Calculated properties

DFT (r2SCAN) gives Cu$_{4}$O(SeO$_{3}$)$_{3}$ (P-1, #2) a volume of 14 Å³ per atom.

DFT (r2SCAN) predicts that Dy3NSe3 (Pnma) has a volume of 23 Å³ per atom.

DFT (r2SCAN) gives BaSrAg (C2/m, #12) a volume of 43 Å³ per atom.

DFT (r2SCAN) gives La$_{3}$Pd$_{2}$Cu (P2$_{1}$/m, #11) a volume of 25 Å³ per atom.

DFT (r2SCAN) gives Sc2Co2Ge (C2/c) a volume of 16 Å³ per atom.

DFT (r2SCAN) gives VRh$_{3}$Zn$_{2}$ (P4/mmm, #123) a volume of 13 Å³ per atom.

DFT (r2SCAN) predicts that Ce2(CN2)NBr (Cmmm) has a volume of 18 Å³ per atom.

DFT (r2SCAN) predicts that YNi4ZnAl2 (R-3m) has a volume of 14 Å³ per atom.

DFT (r2SCAN) gives Sc4NTe3 (Cmmm) a volume of 22 Å³ per atom.

r²SCAN+rVV10 predicts that C$_{5}$H$_{16}$NO$_{5}$P (P-1, #2) has a volume of 8 Å³ per atom. As measured, C5H16NO5P (P-1) has a volume of 8.46 Å³/atom (193 K, diffraction).

DFT (r2SCAN) gives Hf$_{6}$TiSb$_{2}$ (P-62m, #189) a volume of 22 Å³ per atom.

DFT (r2SCAN) predicts that Y$_{2}$BiH$_{3}$ (C2/m, #12) has a volume of 16 Å³ per atom.

DFT (r2SCAN) predicts that Sc$_{5}$Rh$_{6}$Sn (Cmmm, #65) has a volume of 16 Å³ per atom.

DFT (r2SCAN) predicts that Ti3Ni2Ru (P4/mmm) has a volume of 14 Å³ per atom.

DFT (r2SCAN) predicts that Y$_{2}$RuIr$_{3}$Si$_{4}$ (P-4m2, #115) has a volume of 17 Å³ per atom.

r²SCAN+rVV10 gives Sr$_{5}$SnSe$_{6}$ (C2/m, #12) a volume of 30 Å³ per atom.

DFT (r2SCAN) gives Y2Fe3Ge4 (Cmce) a volume of 17 Å³ per atom.

DFT (r2SCAN) predicts that Ag$_{3}$Au$_{13}$ (Amm2, #38) has a volume of 17 Å³ per atom.

DFT (r2SCAN) predicts that BaCaV$_{2}$O$_{7}$ (Pnma, #62) has a volume of 15 Å³ per atom.

DFT (r2SCAN) predicts that LuAlO$_{3}$ (I4/mcm, #140) has a volume of 10 Å³ per atom.

DFT (r2SCAN) gives TaNiP (P2$_{1}$/m, #11) a volume of 13 Å³ per atom.

r²SCAN+U gives Sr2CoHfO6 (Fm-3m) a volume of 12 Å³ per atom.

r²SCAN+U gives BaCa$_{2}$VF$_{8}$ (P2/m, #10) a volume of 15 Å³ per atom.

DFT (r2SCAN) predicts that LiYGa$_{4}$ (P-6m2, #187) has a volume of 18 Å³ per atom. In experiments on it, the volume is 18.48 Å³/atom (diffraction).